First-principles data

rhombohedral ZnSiN2 (R-3m, No. 166) was studied in PBEsol, where its elastic constant C13 equals 103.4 GPa, its elastic constant C33 equals 502.8 GPa, its elastic constant C44 equals 65.18 GPa, its Poisson's ratio (Hill average) equals 0.285, its longitudinal speed of sound in a polycrystal equals 8.448 km/s and its transverse speed of sound in a polycrystal equals 4.633 km/s. trigonal W2Ti (P-3m1, No. 164) was studied in PBEsol, where its elastic constant C13 equals 184.8 GPa, its elastic constant C33 equals 356.4 GPa, its elastic constant C44 equals 94.72 GPa, its Drude plasma energy (mean over directions) equals 6.081 eV, its Drude plasma energy (in the basal plane) equals 6.186 eV and its Drude plasma energy (along c) equals 5.866 eV. Within AM05, stumpflite (PtSb) is found to have an elastic constant C13 of 103.2 GPa, an elastic constant C33 of 250.2 GPa, an elastic constant C44 of 30.09 GPa, a Poisson's ratio (Hill average) of 0.396, a longitudinal speed of sound in a polycrystal of 3.726 km/s and a transverse speed of sound in a polycrystal of 1.547 km/s. trigonal ZnBeS2 (P3m1, No. 156) (+2% strain applied along the [0001] axis) was studied in PBEsol, where its elastic constant C13 equals 39.18 GPa, its elastic constant C33 equals 182.6 GPa, its elastic constant C44 equals 37.77 GPa, its energy relative to the unstrained cell equals 3.305 meV/atom, its uniaxial stress, positive in tension equals 3.373 GPa and its Poisson's ratio (Hill average) equals 0.266. trigonal WAlCN (P3m1, No. 156) was studied in PBEsol, where its elastic constant C13 equals 130.1 GPa, its elastic constant C33 equals 441.7 GPa, its elastic constant C44 equals 31.99 GPa, its Drude plasma energy (mean over directions) equals 3.055 eV, its Drude plasma energy (in the basal plane) equals 3.054 eV and its Drude plasma energy (along c) equals 3.057 eV. Within PBEsol, CuAu-ordered AlGaAs2 (P-4m2, No. 115) (-0.8% strain applied along the [001] axis) is found to have an elastic constant C13 of 53.33 GPa, an elastic constant C33 of 106.8 GPa, an elastic constant C44 of 53.18 GPa, an energy relative to the unstrained cell of 0.342 meV/atom, a uniaxial stress, positive in tension of -0.590 GPa and a Poisson's ratio (Hill average) of 0.258. In the lab, SnS2 (P-3m1) shows a C33 of 39 GPa (2H (also labelled 1T), trigonal berndtite, single crystal, 295 K, rho*v_L^2 from time-domain Brillouin scattering velocity). Within PBE+D3(BJ), 2H-SnS2 is found to have an elastic constant C13 of 14.42 GPa, an elastic constant C33 of 31.12 GPa, an elastic constant C44 of 11.53 GPa and a Poisson's ratio (Hill average) of 0.236. Experiment gives SnO2 (P42/mnm) at ambient pressure a C13 of 156 GPa (single crystal, ultrasonic pulse superposition), a C44 of 103.7 GPa (single crystal) and a Poisson's ratio of 0.29 (single crystal, Voigt-Reuss-Hill average of ultrasonic elastic constants). Experiment gives SnO2 (cassiterite (rutile structure), P42/mnm) at ambient pressure a C33 of 449.6 GPa (298 K). Within PBEsol, tetragonal rutile SnO2 (at a pressure of 3 GPa) is found to have an elastic constant C13 of 155.8 GPa, an elastic constant C33 of 420.3 GPa, an elastic constant C44 of 91.39 GPa and a Poisson's ratio (Hill average) of 0.313. trigonal Sn2CuAg (P-3m1, No. 164) was studied in revPBE, where its elastic constant C13 equals 41.62 GPa, its elastic constant C33 equals 92.87 GPa, its elastic constant C44 equals 31.50 GPa, its Poisson's ratio (Hill average) equals 0.337, its longitudinal speed of sound in a polycrystal equals 3.401 km/s and its transverse speed of sound in a polycrystal equals 1.686 km/s. Within PBEsol, NiAs-type BiNi is found to have an elastic constant C13 of 83.19 GPa, an elastic constant C33 of 155.9 GPa, an elastic constant C44 of 56.20 GPa, a Poisson's ratio (Hill average) of 0.317, a longitudinal speed of sound in a polycrystal of 3.738 km/s and a transverse speed of sound in a polycrystal of 1.937 km/s. Within PBEsol, tetragonal GePbC2 (P-4m2, No. 115) is found to have an elastic constant C13 of 91.73 GPa, an elastic constant C33 of 222.9 GPa, an elastic constant C44 of 116.2 GPa, a Poisson's ratio (Hill average) of 0.221, a longitudinal speed of sound in a polycrystal of 5.508 km/s and a transverse speed of sound in a polycrystal of 3.298 km/s. Within r2SCAN, tetragonal Mo3Ti (P4/mmm, No. 123) is found to have an elastic constant C13 of 152.0 GPa, an elastic constant C33 of 381.9 GPa, an elastic constant C44 of 52.83 GPa, a Drude plasma energy (mean over directions) of 7.486 eV, a Drude plasma energy (in the basal plane) of 7.440 eV and a Drude plasma energy (along c) of 7.577 eV. Within PBEsol, trigonal GaScYN3 (P3m1, No. 156) is found to have an elastic constant C13 of 100.6 GPa, an elastic constant C33 of 378.6 GPa, an elastic constant C44 of 79.84 GPa, a Poisson's ratio (Hill average) of 0.318, a longitudinal speed of sound in a polycrystal of 7.192 km/s and a transverse speed of sound in a polycrystal of 3.718 km/s. Within PBEsol, tetragonal ZnCd2Se3 (I-4m2, No. 119) is found to have an elastic constant C13 of 48.97 GPa, an elastic constant C33 of 72.86 GPa, an elastic constant C44 of 25.57 GPa, a Poisson's ratio (Hill average) of 0.351, a longitudinal speed of sound in a polycrystal of 3.806 km/s and a transverse speed of sound in a polycrystal of 1.821 km/s. Within PBEsol, tetragonal Al4PAsSb2 (I-42m, No. 121) is found to have an elastic constant C13 of 48.56 GPa, an elastic constant C33 of 95.74 GPa, an elastic constant C44 of 43.42 GPa, a Poisson's ratio (Hill average) of 0.274, a Vickers hardness (empirical estimate) of 5.176 GPa and a longitudinal speed of sound in a polycrystal of 5.414 km/s. Within PBEsol, rhombohedral TiSiC2 (R3m, No. 160) is found to have an elastic constant C13 of 101.9 GPa, an elastic constant C33 of 372.4 GPa, an elastic constant C44 of 23.56 GPa and a Poisson's ratio (Hill average) of 0.348. trigonal NbZrSi (P3m1, No. 156) was studied in PBEsol, where its elastic constant C13 equals 103.7 GPa, its elastic constant C33 equals 220.7 GPa, its elastic constant C44 equals 60.57 GPa, its Drude plasma energy (mean over directions) equals 4.442 eV, its Drude plasma energy (in the basal plane) equals 4.841 eV and its Drude plasma energy (along c) equals 3.509 eV. Within PBEsol, AlB2-type MoB2 (at a pressure of 5 GPa) is found to have an elastic constant C13 of 265.9 GPa, an elastic constant C33 of 431.2 GPa, an elastic constant C44 of 175.6 GPa, a Poisson's ratio (Hill average) of 0.278, a longitudinal speed of sound in a polycrystal of 8.685 km/s and a transverse speed of sound in a polycrystal of 4.813 km/s. trigonal ZnMgSe2 (P3m1, No. 156) was studied in PBEsol, where its elastic constant C13 equals 37.18 GPa, its elastic constant C33 equals 95.67 GPa, its elastic constant C44 equals 15.45 GPa, its Poisson's ratio (Hill average) equals 0.344, its longitudinal speed of sound in a polycrystal equals 4.362 km/s and its transverse speed of sound in a polycrystal equals 2.125 km/s. In experiments on Ti (P63/mmc) at ambient pressure, the longitudinal speed of sound is 5.99 km/s (298 K) and the transverse speed of sound is 3.12 km/s. In experiments on Ti (hcp alpha, P63/mmc) at ambient pressure, the C33 is 181 GPa (single crystal, ultrasonic). In experiments on Ti (hcp, P63/mmc) at ambient pressure, the C13 is 68 GPa (single crystal, 73 K) and the Poisson's ratio is 0.34. In experiments on Ti (α (hcp), P63/mmc) at ambient pressure, the C44 is 46.5 GPa (single crystal, 298 K). Within PBEsol, α-Ti (P6_3/mmc, No. 194) (at a pressure of 5 GPa) is found to have an elastic constant C13 of 97.79 GPa, an elastic constant C33 of 223.9 GPa, an elastic constant C44 of 41.29 GPa, a Poisson's ratio (Hill average) of 0.348, a longitudinal speed of sound in a polycrystal of 6.312 km/s and a transverse speed of sound in a polycrystal of 3.044 km/s. tetragonal TaTiB2 (P4/mmm, No. 123) was studied in PBEsol, where its elastic constant C13 equals 78.08 GPa, its elastic constant C33 equals 519.9 GPa, its elastic constant C44 equals 98.97 GPa, its Drude plasma energy (mean over directions) equals 6.326 eV, its Drude plasma energy (in the basal plane) equals 6.319 eV and its Drude plasma energy (along c) equals 6.340 eV. Within r2SCAN, hexagonal AlBaGe (P-6m2, No. 187) is found to have an elastic constant C13 of 21.21 GPa, an elastic constant C33 of 75.76 GPa, an elastic constant C44 of 36.04 GPa, a Drude plasma energy (mean over directions) of 3.419 eV, a Drude plasma energy (in the basal plane) of 3.812 eV and a Drude plasma energy (along c) of 2.449 eV. Within PBEsol, HfZrCN (P3m1) is found to have an elastic constant C13 of 108.4 GPa, an elastic constant C33 of 546.0 GPa, an elastic constant C44 of 125.6 GPa, a Drude plasma energy (mean over directions) of 4.441 eV, a Drude plasma energy (in the basal plane) of 3.720 eV and a Drude plasma energy (along c) of 5.612 eV. trigonal MoTaCO (P3m1, No. 156) was studied in PBEsol, where its elastic constant C13 equals 140.4 GPa, its elastic constant C33 equals 512.7 GPa, its elastic constant C44 equals 78.18 GPa, its Drude plasma energy (along c) equals 2.563 eV, its resistivity times mean free path, ρλ (mean over directions) equals 10.45 10⁻¹⁶ Ω m² and its resistivity times mean free path, ρλ (in the basal plane) equals 8.075 10⁻¹⁶ Ω m². Experimentally, unstrained Ti2CN (alloy, Fm-3m) has a Poisson's ratio of 0.17 (sound velocity). Within LDA, tetragonal Ti2CN (P4/mmm, No. 123) (at the lattice parameters of Zr2CN) is found to have an elastic constant C13 of 51.58 GPa, an elastic constant C33 of 148.5 GPa, an elastic constant C44 of 149.2 GPa, a Poisson's ratio (Hill average) of 0.091, a longitudinal speed of sound in a polycrystal of 7.065 km/s and a transverse speed of sound in a polycrystal of 4.738 km/s. AlB2-type ScB2 (at a pressure of 10 GPa) was studied in PBEsol, where its elastic constant C13 equals 106.4 GPa, its elastic constant C33 equals 434.6 GPa, its elastic constant C44 equals 222.7 GPa, its Poisson's ratio (Hill average) equals 0.141, its longitudinal speed of sound in a polycrystal equals 11.72 km/s and its transverse speed of sound in a polycrystal equals 7.575 km/s. Within PBEsol, rhombohedral NbSiC2 (R3m, No. 160) is found to have an elastic constant C13 of 111.3 GPa, an elastic constant C33 of 386.1 GPa, an elastic constant C44 of 37.13 GPa, a Drude plasma energy (mean over directions) of 3.818 eV, a Drude plasma energy (in the basal plane) of 3.823 eV and a Drude plasma energy (along c) of 3.808 eV. Al3AsSb2 (P3m1) was studied in LAK, where its elastic constant C13 equals 26.72 GPa, its elastic constant C33 equals 122.2 GPa, its elastic constant C44 equals 33.28 GPa, its Poisson's ratio (Hill average) equals 0.233, its Vickers hardness (empirical estimate) equals 5.615 GPa and its longitudinal speed of sound in a polycrystal equals 5.227 km/s. Within PBEsol, trigonal AlGa2P2As (P3m1, No. 156) is found to have an elastic constant C13 of 40.15 GPa, an elastic constant C33 of 163.3 GPa, an elastic constant C44 of 41.58 GPa, a Poisson's ratio (Hill average) of 0.254, a Vickers hardness (empirical estimate) of 7.155 GPa and a longitudinal speed of sound in a polycrystal of 5.995 km/s. trigonal BeCdSSe (P3m1, No. 156) was studied in PBEsol, where its elastic constant C13 equals 43.18 GPa, its elastic constant C33 equals 155.3 GPa, its elastic constant C44 equals 22.10 GPa, its Poisson's ratio (Hill average) equals 0.321, its longitudinal speed of sound in a polycrystal equals 4.657 km/s and its transverse speed of sound in a polycrystal equals 2.393 km/s. Within PBEsol, trigonal MoWCSi (P3m1, No. 156) is found to have an elastic constant C13 of 194.8 GPa, an elastic constant C33 of 569.8 GPa, an elastic constant C44 of 223.8 GPa, a Drude plasma energy (mean over directions) of 3.987 eV, a Drude plasma energy (in the basal plane) of 3.540 eV and a Drude plasma energy (along c) of 4.756 eV. Within PBEsol, hexagonal PdNi3 (P6_3/mmc, No. 194) is found to have an elastic constant C13 of 152.0 GPa, an elastic constant C33 of 351.1 GPa, an elastic constant C44 of 52.56 GPa, a largest spin moment on one atom of 0.728 μB, a Poisson's ratio (Hill average) of 0.355 and a longitudinal speed of sound in a polycrystal of 5.530 km/s.